First-principles data

We ran r²SCAN+D3(BJ) on B1 rubidium chloride and found that its Voigt-Reuss-Hill Poisson ratio ν_VRH is 0.296, its longitudinal sound speed in the polycrystalline material is 3.250 km/s, its vt (polycrystal) is 1.750 km/s and its Debye temperature from elastic constants is 177.6 K. Experimentally, it has a Poisson's ratio of 0.297 (isotropic average of measured elastic constants), a longitudinal speed of sound of 3.077 km/s (isotropic speed), a transverse speed of sound of 1.657 km/s (NaCl structure, polycrystal, derived from elastic constants and density, VRH average) and a Debye temperature of 165 K.

When moschelite (HgI) (I4/mmm) (+0.75% uniaxial strain along [100]) is calculated with DFT-LDA, the average volume per atom is 32.1 Å³ per atom. Experimentally, unstrained HgI (I4/mmm) has a volume of 35.39 Å³/atom (diffraction).

When elemental silver (Ag) (#166) is calculated with DFT (PBEsol), the crystallographic density Dx is 10.76 g/cm³, the mean distance to the closest neighbouring atom is 2.850 Å, the length of lattice vector a is 2.850 Å, the c-axis length is 21.29 Å and the smallest separation between any silver atom and another atom is 2.850 Å. Measurements on Ag (cubic close-packed, Fm-3m) find a density of 10.5 g/cm³.

We ran DFT-LDA on PdPtSi₂ (#31) (remark: doubtful: it includes the strain energy of another functional's geometry) and found that its E_form is -0.68 eV/atom.

We ran GFN1-xTB (tight binding) on PbSn₂Si₅ (#8) and found that its K0 is 54 GPa.

We ran B3LYP on FeSb2S4 (Pnma) (at 9 GPa) (remark: doubtful: the step to a band edge, which was taken from another method's bands, may not hold here) and found that its theoretical bandgap is 1.63 eV.

When delta′-NbN (P63/mmc) (+3% uniaxial strain along [0001], other dimensions held) is calculated with r2SCAN meta-GGA, the N(E) within ~0.2 eV of EF is 0.183 states/eV per atom, the average Fermi velocity is 3.687 10⁵ m/s, the E(ε) − E(0) is 19.13 meV atom⁻¹ and the stress along the uniaxial loading direction (positive for tension) is 18.55 GPa.

We ran Tersoff (force field) on SiGe (#156) (under 1 GPa pressure) and found that its lowest zone-center optical phonon frequency (negative if imaginary) is 86.08 1/cm.